First-principles data

Calculations on the B2 nickel monoaluminide (110) surface (10.1 Å film) with GGA-PBE yield a density of states N(E) averaged over approximately EF ± 0.2 eV of 0.487 states/eV per atom. With r2SCAN meta-GGA, we obtain for CoNiPtSi6 [Imm2] a density of states N(E) averaged over approximately EF ± 0.4 eV of 0.150 states/eV per atom. With GGA-PBE, we obtain for the vacancy-ordered double perovskite rubidium hexachlorotellurate (111) surface [Fm-3m] (18.3 Å film) an average nearest-neighbor distance of 2.797 Å, a film thickness measured between the outermost atomic centers of 15.17 Å and a minimum interatomic distance of 2.547 Å. With GGA-PBE, we obtain for a (110) film of CoCuAl2 (about 10 Å thick, with In for the outermost Al) a work function of 4.27 eV. Calculations on WC-type niobium nitride [P-6m2] with r2SCAN meta-GGA yield a density of states N(E) averaged over approximately EF ± 0.2 eV of 0.091 states/eV per atom. Calculations on the (001) surface of rutile TiO2 [P42/mnm] (4.4 Å film) with SevenNet-l3i5 (machine-learned potential) yield a specific surface energy of 1.82 J/m2. When TiO2 (rutile, P42/mnm) is measured, the mean surface energy is 2.2 J/m² (calorimetry). With GGA-PBE, we obtain for a neutral zirconium vacancy defect (Vac_{Zr}) in S4TiZr [P2_1/m] (24-atom cell, from the pure elements) (remark: doubtful: it includes the strain energy of another functional's geometry) an energy of formation of 5.80 eV. Calculations on a neutral germanium vacancy defect (Vac_{Ge}) in Ge2N8Si3Sn [C2] (28-atom cell) with r2SCAN0 (remark: doubtful) yield a calculated width of the largest electronic gap close to EF of 2.814 eV. With SevenNet-0 (machine-learned potential), we obtain for GePb2S4Sn [Pm] (remark: doubtful: it includes the strain energy of another functional's geometry) a heat of formation of -0.43 eV atom⁻¹. Calculations on a thin film exposing the (0001) face of Cd3Sc (about 7 Å thick, with Zn for the outermost Cd) with GGA-PBEsol yield a work function of 3.92 eV. With PET-OMat-S (machine-learned potential), we obtain for NiZnSn8 [C222] a cell volume per atom of 24.7 Å³/atom. Calculations on a neutral titanium vacancy defect (Vac_{Ti}) in titanium trisulfide (TiS3) [P2_1/m] (32-atom cell) with DFT-LDA yield a calculated energy gap between occupied and unoccupied states of 0.000 eV. With GGA-PBE, we obtain for As2Cd2Eu [P-3m1] a net magnetization of 1.39 μ_B/atom. In the lab, it shows a saturation moment per atom of 1.4 μB (trigonal layered, 4 K, magnetometry). With GGA-PBEsol, we obtain for MoTe16WZr2 [I422] a volumetric mass density of 7.201 g/cc, an average nearest-neighbor distance of 2.843 Å, a lattice parameter a of 9.153 Å, a c-axis lattice parameter of 13.79 Å, a mean bond length at the W site for 8-fold coordination of 2.833 Å and a mean bond length at the Mo site for 8-fold coordination of 2.831 Å. With r2SCAN meta-GGA, we obtain for InO9Sc5 [Cm] a harmonic mean of the directional hole effective masses of 1.271 m0. With HSE06@PBE, we obtain for a 2D form of In2SeTe [R3m] (1 layer) a calculated direct gap Eg,dir of 1.746 eV. With GGA-PBEsol, we obtain for Cl2LiNa [P4/mmm] (remark: doubtful) a lowest Γ-point phonon frequency excluding acoustic modes (imaginary reported as negative) of 74.48 cm-1. Calculations on the NiRuSi4 (100) surface [C2/m] (18.8 Å film) with DFT-LDA (remark: doubtful: it includes the strain energy of another functional's geometry) yield a specific surface energy of 1.60 J/m2. Calculations on Co substituting for Fe in LiFeP [P4/nmm] (1 in 8) with vdW-DF-cx yield a density of states N(E) averaged over approximately EF ± 0.4 eV of 0.460 states/eV per atom. Calculations on the (10-11) surface of trigonal Te [P3121] (18.9 Å film) with HSE03 (remark: doubtful: the cells may differ in a second way, such as a distortion that only some of them made, so their differences needn't come from the stated change) yield a work function of 4.99 eV. In experiments on Te (P3121), the work function is 4.95 eV. With GGA-PBE, we obtain for the CsI2In (10-10) surface [P-3m1] (4.5 Å film) a specific surface energy of 0.10 J/m2. With GGA-PBEsol, we obtain for MoW3O12 [Im-3m] (remark: doubtful: the gap is so narrow that the bands may be inverted) a harmonic mean of the directional hole effective masses of 1.779 m0. Calculations on CaO6PbTi2 [I-42m] with GGA-PBE yield a heat of formation of -2.71 eV atom⁻¹. With GGA-PBEsol, we obtain for the GeSi3 (11-20) surface [P3m1] (5.8 Å film, hydrogen-capped) a CBM depth below vacuum of 3.05 eV. With r2SCAN meta-GGA, we obtain for Mg3Al [P63/mmc] (remark: doubtful) a density of states N(E) averaged over approximately EF ± 0.4 eV of 0.420 states/eV per atom and an alloy formation energy referenced to the P63/mmc phases of magnesium and aluminum of 5.813 meV atom⁻¹. Calculations on the HfO4Sn (010) surface [Cmmm] (6.9 Å film) with GGA-PBE yield an average nearest-neighbor distance of 2.009 Å, a film thickness measured between the outermost atomic centers of 6.477 Å and a minimum interatomic distance of 1.943 Å. Calculations on Ge4STe3 [R3m] with GGA-PBE yield a Debye temperature from elastic wave velocities of 218.1 K. With GGA-PBEsol, we obtain for a neutral P vacancy (next to 2 Mo and 4 Ta) in TaWMoP3 [Amm2] (30-atom cell, from the pure elements) an energy of formation of 3.61 eV. Calculations on AlC2Ta3 [P6_3/mmc] with rSCAN yield a density of states N(E) averaged over approximately EF ± 0.4 eV of 0.184 states/eV per atom. With DFT-LDA, we obtain for the (0001) surface of Co3Si [P63/mmc] (3.9 Å film) a density of states N(E) averaged over approximately EF ± 0.2 eV of 1.211 states/eV per atom, a spin polarisation in the vicinity of the Fermi level of -76.86 % and a maximum spin magnetic moment on a single atom of 1.409 Bohr magnetons. With GGA-PBEsol, we obtain for a thin film exposing the (001) face of magnesium sulfide (MgS) (about 10 Å thick, with Zn for the outermost Mg) an ionisation energy of 5.72 eV. Calculations on a neutral sulfur vacancy defect (Vac_{S}) in SSeTa [P6_3mc] (24-atom cell, from the pure elements) with SevenNet-0 (machine-learned potential) (remark: doubtful: it includes the strain energy of another functional's geometry) yield an energy of formation of 2.58 eV.